Calculated properties

| Crystal | Space group | Case | Functional | Remark | Result | observed |
|---|---|---|---|---|---|---|
| NaNdS<sub>2</sub> | R-3m | +1% biaxial strain parallel to (0001) | r2SCAN0+D4 | - | magnetic moment per atom 0.8 μB/atom | - |
| Ni<sub>5</sub>Ge<sub>3</sub> | Cmmm | - | PBE | - | atomic volume 12 Å3/atom | - |
| TaMoC2 | P-6m2 | - | PBEsol | - | formation energy -0.2 eV atom⁻¹ | - |
| t-hafnia | - | -1% biaxial strain parallel to (110) | revPBE | - | atomic volume 11 Å3/atom | unstrained HfO2 (P21/c): volume = 11.53 Å³/atom (diffraction) |
| Mg<sub>2</sub>AsCl | P3m1 | +2.4% biaxial strain parallel to (0001) | PBE+D3(BJ) | without LO-TO splitting | top zone-centre optical mode 342 cm⁻¹ | - |
| CsCl-type ScAg | - | - | LDA | - | density of electronic states g(E) within roughly 0.2 eV on either side of the Fermi level 0.843 states/eV per atom; mean magnitude of the group velocity on the Fermi surface 4.432 10⁵ m/s | - |
| NbReSi | P-62m | - | MS2 | doubtful: it includes the strain energy of another functional's geometry | formation energy -0.4 eV atom⁻¹ | - |
| GeO<sub>2</sub> (germania) | Cc | +1.5% biaxial strain parallel to (001) | LDA | - | calculated E<sub>g</sub> 3.2 eV | unstrained GeO2 (rutile, P42/mnm): band gap = 4.68 eV (10 K, optical absorption) |
| NbN (niobium nitride) | Fm-3m | - | PET-MAD-S 1.6 (machine-learned potential) | - | shear modulus (VRH average) 74.43 GPa; isotropic Young's modulus in the Voigt–Reuss–Hill (VRH) scheme 203.2 GPa; C11 560.6 GPa; C12 96.44 GPa; C44 26.06 GPa; ν<sub>VRH</sub> 0.365 | shear modulus = 165 GPa (Voigt average of elastic constants measured by neutron scattering), Young's modulus = 400 GPa (sound velocity), C11 = 608 GPa (295 K, neutron scattering), C12 = 134 GPa (295 K, neutron scattering), C44 = 117 GPa (295 K, neutron scattering), Poisson's ratio = 0.26 (sound velocity) |
| ZnHgSTe | Pmm2 | - | Stillinger-Weber (force field) | - | atomic volume 26 Å3/atom | - |
| antifluorite sodium sulphide | - | - | PBE | - | atomic volume 24 Å3/atom | volume = 23.39 Å³/atom (diffraction) |
| SnGe<sub>3</sub>Se<sub>4</sub> | C2/m | +1% biaxial strain parallel to (001) | WC | - | E<sub>strained</sub> − E<sub>unstrained</sub> 1.681 meV/atom; average in-plane stress (tensile positive) 1.141 GPa | - |